Computed values

GaAl2N3 in I-4m2
functional: B3LYP
calculated energy gap: 5.10 eV
measured: GaAl2N3 (alloy, P63mc): band gap 4.87 eV (film, optical transmittance and reflectance)

tetragonal MnYSi in No. 129
functional: HSE06 hybrid DFT
net magnetization: 1.27 μ_B/atom

orthorhombic ordered Mg₀.₇₅Cd₀.₂₅O in No. 47, uniaxial strain ∥ [100]: -0.75%
functional: GGA-PBEsol
lowest q = 0 optical phonon frequency ν_opt (minus sign if imaginary): 120.5 1/cm
relative permittivity ε_r (electronic contribution, averaged over directions): 3.967
orientationally averaged refractive index in the long-wavelength limit: 1.992

orthorhombic AlInSc₂N₄ in No. 65
functional: GGA-PBEsol
remark: doubtful
relative permittivity ε_r (electronic contribution, averaged over directions): 10.08
orientationally averaged refractive index in the long-wavelength limit: 3.175

hexagonal InRh₃CaGe in No. 187
functional: HSE06 hybrid DFT
calculated energy gap: 0.00 eV

monoclinic VLiNa₂S₂Se₂ in No. 3
functional: PET-MAD-S 1.6 (machine-learned potential)
Hill shear modulus: 3.71 GPa
modulus of elasticity (Hill average): 9.81 GPa
maximum zone-centre phonon frequency ω_max of the modelled cell: 501.8 1/cm
energy relative to the composition-weighted average of Li₃VS₂Se₂ and Na₃VS₂Se₂ in their Cmm2 forms: -2.877 meV atom⁻¹
Poisson's ratio (Voigt–Reuss–Hill average): 0.320
v_L (polycrystal): 2.700 km s⁻¹

NbMo4 in R-3m
functional: r2SCAN meta-GGA
lowest q = 0 optical phonon frequency ν_opt (minus sign if imaginary): 207.5 1/cm

orthorhombic BiScO₄ in No. 65
functional: r2SCAN meta-GGA
average electron effective mass: 0.26 m0

Nb2CSi in Imm2, on the lattice of W2CSi
functional: r2SCAN meta-GGA
mean NN distance: 2.201 angstrom
mean Nb-site bond distance (CN = 2): 2.365 angstrom

tetragonal AlAgSiO₄ in No. 82
functional: TPSS
remark: doubtful: it includes the strain energy of another functional's geometry
ΔE_f: -2.33 eV atom⁻¹

tetragonal ZnTi₂La in No. 99
functional: HSE03+SOC
DOS near E_F (about ±0.2 eV): 0.848 states/eV per atom
avg. Fermi velocity v_F: 3.653 10⁵ m/s

Ti5Mo3 in Cmmm
functional: HSE06 hybrid DFT
ΔE_f: 0.00 eV atom⁻¹

cubic Rh₄Ti₃HfAs₄ in No. 215
functional: HSE06 hybrid DFT
calculated energy gap: 1.60 eV

Ta2NbTi3C3 in P3m1
functional: r²SCAN+D3(BJ)-ATM
calculated energy gap: 0.00 eV

MgTiCuZn in F-43m, +2% biaxial strain in the (110) plane
functional: r2SCAN meta-GGA
calculated energy gap: 0.00 eV

Zr2CoSi2 in C2/m, -2% uniaxial strain along [100]
functional: rev-vdW-DF2
DOS near E_F (about ±0.2 eV): 0.702 states/eV per atom

tetragonal BiCu₂LiS₄ in No. 121, under biaxial strain of +1.5% in the (001) plane
functional: PET-MAD-S 1.6 (machine-learned potential)
E(ε) − E(0): 1.513 meV atom⁻¹
avg. in-plane stress (+ = tension): 0.774 GPa

tetragonal Na₂HOCl in No. 99
functional: HSE06+D3(BJ)
remark: doubtful
hole effective mass (harmonic mean over directions): 1.734 m0

As2S2Se in R3m
functional: rev-vdW-DF2
ΔE_f: -0.18 eV atom⁻¹

Mn2Al2Ge in P-3m1
functional: DFT-LDA
DOS near E_F (about ±0.2 eV): 0.726 states/eV per atom
DOS spin polarization near E_F: -1.82 %
maximum local spin moment: 1.842 μ_B

tetragonal ordered In₀.₅Al₀.₅Sb in No. 115, under biaxial strain of -1.6% in the (001) plane
functional: PET-MAD-S 1.6+D3(BJ) (machine-learned potential)
remark: without LO-TO splitting
highest Γ-point phonon frequency: 331 1/cm

orthorhombic GaFe in No. 63
functional: PET-OMat-S (machine-learned potential)
remark: not the ground state
ΔE_f: 0.00 eV atom⁻¹

rhombohedral NaSbSe₂ in No. 166, under biaxial strain of -0.75% in the (112̄0) plane
functional: Hartree-Fock
remark: without LO-TO splitting
highest Γ-point phonon frequency: 206 1/cm

tetragonal ZnMnO₂ in No. 115
functional: GGA-PBEsol
DOS near E_F (about ±0.4 eV): 0.190 states/eV per atom
DOS spin polarization near E_F: 89.74 %
maximum zone-centre phonon frequency ω_max of the modelled cell: 497.7 1/cm
maximum local spin moment: 4.030 μ_B
energy relative to the composition-weighted average of ZnO and MnO in their F4̄3m forms: -27.25 meV atom⁻¹